Calculated properties

With PBEsol+U, we obtain for Sn2NiF6 (10-10) (space group P-3) (5.1-Å-thick slab) a largest local spin magnetic moment μ_spin of 1.827 Bohr magnetons.
Calculations on double perovskite Sr2InSbO6 with DFT-r2SCAN yield a calculated largest eigenvalue gap in the neighborhood of the Fermi level of 2.636 eV and a calculated electronic gap between occupied and empty levels of 2.636 eV. As measured, it has a band gap of 4.2 eV (powder, diffuse reflectance).
With DFT-HSE06, we obtain for Sb substituting for Mo (Sb(Mo)) (3-fold site) in MoReS3Te (space group Pm) (1/4 substitution) an electronic density of states near the Fermi level (within about 0.4 eV) of 0.212 states/eV per atom.
With DFT-HSE06, we obtain for a neutral Te-site vacancy (V(Te)) (site 4 of 7) in ordered GeSb2S0.5Te3.5 (space group Cm) (calculated in a cell of 42 atoms) a calculated electronic gap between occupied and empty levels of 0.024 eV.
With DFT-r2SCAN, we obtain for a neutral I-site vacancy (V(I)) in CoTeI (space group Pmmn) (calculated in a cell of 24 atoms) an electronic density of states near the Fermi level (within about 0.4 eV) of 0.384 states/eV per atom.
Calculations on a neutral W vacancy in NbW2Mo5 (space group I4/mmm) (32-atom cell, from the pure elements) with r2SCAN+D3(BJ) yield a formation enthalpy of 4.25 eV.
Calculations on neutral He in an interstitial position (He(i)) in Ag3GeS4 (space group I-42m) (calculated in a cell of 32 atoms) with DFT-HSE06 yield an electronic density of states near the Fermi level (within about 0.4 eV) of 0.480 states/eV per atom.
Calculations on FeCoPd4Ni10 (space group C2/m) with EAM (force field) yield a mean atomic volume of 12.3 Å³ per atom.
Calculations on Pt5Zn (110) (space group P4/mmm) (9.7-Å-thick slab) with DFT-r2SCAN yield a surface formation energy of 1.97 J/m².
With DFT-PBEsol, we obtain for ordered In0.5Ga0.5As0.75Sb0.25 (010) (space group Cm) (4.2-Å-thick slab) a calculated band-gap energy of 1.42 eV.
With DFT-HSE06, we obtain for Zn substituting for Au (Zn(Au)) in BaAuCu (space group P-6m2) (1/8 substitution) (remark: doubtful) an electronic density of states near the Fermi level (within about 0.4 eV) of 0.362 states/eV per atom.
With DFT-PBEsol, we obtain for a neutral N-site vacancy (V(N)) (next to 2 Al and 4 Sc) in YSc4AlN6 (space group Cm) (24-atom cell, μi = μi(pure element)) a formation enthalpy of 3.23 eV.
Calculations on a neutral N-site vacancy (V(N)) (next to 6 Ti) in Ti3Cr2C2N3 (space group R-3m) (calculated in a cell of 40 atoms) with DFT-r2SCAN yield an electronic density of states near the Fermi level (within about 0.4 eV) of 0.267 states/eV per atom, a spin polarization near the Fermi level of -7.30 %, a total magnetization of the cell of 18.95 Bohr magnetons and a largest local spin magnetic moment μ_spin of 2.349 Bohr magnetons.
With DFT-r2SCAN, we obtain for SrNiSi3 (100) (space group I4mm) (12.4-Å-thick slab) a surface formation energy of 0.94 J/m².
With DFT-r2SCAN, we obtain for a neutral Sn interstitial in MgZr6Sn (space group P-6m2) (24-atom cell) an electronic density of states near the Fermi level (within about 0.4 eV) of 0.951 states/eV per atom.
With SG4, we obtain for Sc3RuGa3Ge2 (space group P31m) an electronic density of states near the Fermi level (within about 0.4 eV) of 0.332 states/eV per atom.
With HSE12, we obtain for Sr2Ca2Bi2S (space group I4/mmm) a calculated direct band gap of 1.395 eV and a hole effective mass mh* harmonically averaged over directions of 0.249 m₀.
Calculations on InAlTe3 (010) (space group Cc) (19.3-Å-thick slab) with DFT-PBEsol yield an ionisation energy of 4.99 eV.
With rev-vdW-DF2, we obtain for Y2PdGa7 (space group P-4m2) an electronic density of states near the Fermi level (within about 0.4 eV) of 0.314 states/eV per atom.
Calculations on ordered YSc1.5In0.5N3 (space group C2) with RS-DDH yield a calculated largest eigenvalue gap in the neighborhood of the Fermi level of 1.620 eV and a calculated electronic gap between occupied and empty levels of 1.620 eV.
With DFT-r2SCAN, we obtain for ScTi2Ir9 (space group P4/mmm) an electronic density of states near the Fermi level (within about 0.4 eV) of 0.806 states/eV per atom.
Calculations on Sb substituting for Po (Sb(Po)) in Pb2Bi2S3Po2 (space group P-3m1) (1/8 substitution) with r2SCAN+rVV10 (remark: doubtful) yield a substitution energy E_sub of 1.00 eV.
With DFT-r2SCAN, we obtain for Ag6Cu (space group I4/mmm) an electronic density of states near the Fermi level (within about 0.4 eV) of 0.262 states/eV per atom.
Calculations on Sn3O4 (tritin tetraoxide) (space group P21/c) with HSEsol yield a calculated band-gap energy of 2.50 eV. When Sn3O4 (P21/c) is measured, the band gap is 2.46 eV (powder, nanostructure, UV-vis diffuse reflectance).